compound & space group & functional & average volume per atom [A^3/atom] & experiment \\
\hline
Ga$_{2}$AlSb$_{3}$ & Imm2, orthorhombic & PET-OMAD-S (machine-learned potential) & 28.7 & - \\
La$_{2}$Y$_{2}$N$_{3}$F$_{3}$ & Pm, monoclinic & PET-MAD-S 1.6 (machine-learned potential) & 16.9 & - \\
zinc-blende ZnS & F-43m & DFT (PBEsol) & 19.1 & volume = 19.78 Å³/atom (diffraction) \\
HfPdSi & Pnma, orthorhombic & PET-OMat-S+D3(BJ) (machine-learned potential) & 15.7 & volume = 16.05 Å³/atom (diffraction) \\